Computed values

Task: estimate the EAM (force field) result for Mo5PtAl2 [P-4m2].
Answer: elastic constant C44 75.15 GPa, Poisson's ratio (Hill average) 0.311, longitudinal speed of sound in a polycrystal 5.896 km/s, transverse speed of sound in a polycrystal 3.087 km/s and elastic Debye temperature 405.6 K

Task: estimate the r²SCAN result for CoSi [Pnma] (-0.5% uniaxial strain along [010]).
Answer: lowest optical phonon at the zone centre (negative if imaginary) 152.4 cm⁻¹

Task: estimate the HSE result for HfTi3P4 [Pm-3m] (on the lattice of HfZr3P4).
Answer: calculated band gap 0.00 eV

Task: estimate the LDA result for RbMgBiBr6 [P312] (on the lattice of CsMgBiBr6).
Answer: calculated smallest direct gap 3.509 eV

Q: What does PET-OMAD-S (machine-learned potential) give for Hf2TaC3 [I4/mmm]?
A: The elastic constant C44 is 137.5 GPa, the Poisson's ratio (Hill average) is 0.224, the longitudinal speed of sound in a polycrystal is 5.986 km/s, the transverse speed of sound in a polycrystal is 3.569 km/s and the elastic Debye temperature is 517.6 K.

Task: estimate the r²SCAN result for HfZr2N [Immm].
Answer: lowest optical phonon at the zone centre (negative if imaginary) 122.5 cm⁻¹

Q: What does SevenNet-0 (machine-learned potential) give for BaMgO2 [P3121]?
A: The volume is 17.7 Å³ per atom.

Task: estimate the GGA-PBEsol result for ordered CdS0.75Te0.25 [Cm] (uniaxial strain ε = -1.5% along [100]).
Answer: energy relative to the unstrained cell 0.828 meV/atom and uniaxial stress, positive in tension -0.649 GPa

Task: estimate the r²SCAN result for LiNbO3-type MgTiO3.
Answer: volume 10.2 Å³ per atom
Measurements on MgTiO3 (R-3) find a volume of 10.26 Å³/atom (diffraction).

Task: estimate the HSE result for Sn6S5Te [C2/m] (on the lattice of Pb6S5Te).
Answer: calculated band gap 0.17 eV

Q: What does LDA give for ZrAl3-type Pd3In (uniaxial strain ε = +2% along [001])?
A: The density of states within about 0.2 eV of the Fermi level is 0.429 states/eV per atom.

Task: estimate the r²SCAN result for SnGe [P-3m1] (at 4 GPa).
Answer: change in volume -6.713 %